First-principles data

Crystal, Space group, Case, Theory, Result, observed
Na4B5C5, No. 8, -, linear response in PBEsol, electron-phonon interaction constant λ 0.94, -
Mg2SnGeN4, Pmn21, -, DFT-r2SCAN, "lattice thermal conductivity along the most conductive direction at 300 K (BTE, r2SCAN) 58.93 W m⁻¹ K⁻¹", -
beta-beryllium nitride, -, carriers: electrons, "a model fitted to full electron-phonon transport (PBEsol, on bands fitted to HSE06's)", optimal orientation-averaged n-type S²σ from a model fitted to full e-ph matrix elements 25 μW/(cm K²), -
TiCo3O8 (0 1 1), No. 14, -, DFT-r2SCAN, surface energy γ 1.28 J/m², -
calcite-type iron borate, -, temperature: 300, Boltzmann equation in r2SCAN+U, "mean phonon Γ/ω at 300 K (r2SCAN+U BTE) 1.01 %; relative contribution of phonon coherences to the lattice thermal conductivity at 300 K (BTE, r2SCAN+U) 1.86 %", -
Pd8Zn7, Immm, -, DFT-r2SCAN, crystallographic density Dx 10.35 g/cm^3; E_coh per atom 3.44 eV/atom; Fermi-level density of states 0.249 per eV per atom, -
Rh2GaFe2LiO8 (1 0 1), No. 96, -, r2SCAN+U, surface energy γ 1.63 J/m², -
alumina, No. 63, -, DFT-r2SCAN, average volume per atom 10.9 A^3/atom, Al2O3 (R-3c): volume 8.47 Å³/atom (diffraction)